Task: estimate the HSE06 result for ZnSnSbAs in Cc.
Answer: calculated lowest direct bandgap 0.52 eV

Q: What does HSE06 give for SrTiN₂ in P4/nmm?
A: The calculated lowest direct bandgap is 1.99 eV, the calculated band gap in the presence of spin-orbit coupling is 1.97 eV, the density is 4.72 g cm⁻³ and the energy relative to the most stable decomposition products is -147 meV/atom.
Experimentally, SrTiN2 (P4/nmm) has a band gap of 1.63 eV (polycrystal, optical absorption edge).

Task: estimate the r2SCANh result for Sr₅Ta₂O₁₀ in Cmc2₁.
Answer: calculated lowest direct bandgap 4.55 eV, calculated band gap in the presence of spin-orbit coupling 4.50 eV, density 6.10 g cm⁻³ and energy relative to the most stable decomposition products 57 meV/atom

Task: estimate the r2SCANh result for InAsTe3 in P21/m.
Answer: calculated lowest direct bandgap 0.56 eV, density 6.12 g cm⁻³ and energy relative to the most stable decomposition products 51 meV/atom

Q: What does HSE06 give for GaAsSe in Pnma?
A: The calculated lowest direct bandgap is 1.72 eV.

Task: estimate the HSE06 result for AuGaSe2 in Cc.
Answer: calculated lowest direct bandgap 2.01 eV

Q: What does HSE06 give for Ba₂Sn₃S₈ in C2/m?
A: The calculated lowest direct bandgap is 2.16 eV.

Task: estimate the r2SCAN+U result for CuAl2O4 in I41/amd.
Answer: calculated lowest direct bandgap 1.67 eV

Q: What does HSE06 give for CuMg2InSe4 in I-42m?
A: The calculated lowest direct bandgap is 1.86 eV.

Task: estimate the HSE06 result for ordered ZnTe₀.₅Se₀.₅ in R3m.
Answer: calculated lowest direct bandgap 1.47 eV, calculated band gap in the presence of spin-orbit coupling 1.18 eV, density 5.38 g cm⁻³ and energy relative to the most stable decomposition products 30 meV/atom
When ZnTe0.5Se0.5 (alloy, F-43m) is measured, the band gap is 2.12 eV.

Task: estimate the HSE06 result for CuIn₃P₂Te₂ in P4̄m2.
Answer: calculated lowest direct bandgap 0.75 eV

Task: estimate the HSE06 result for AlS in R3m.
Answer: calculated lowest direct bandgap 3.30 eV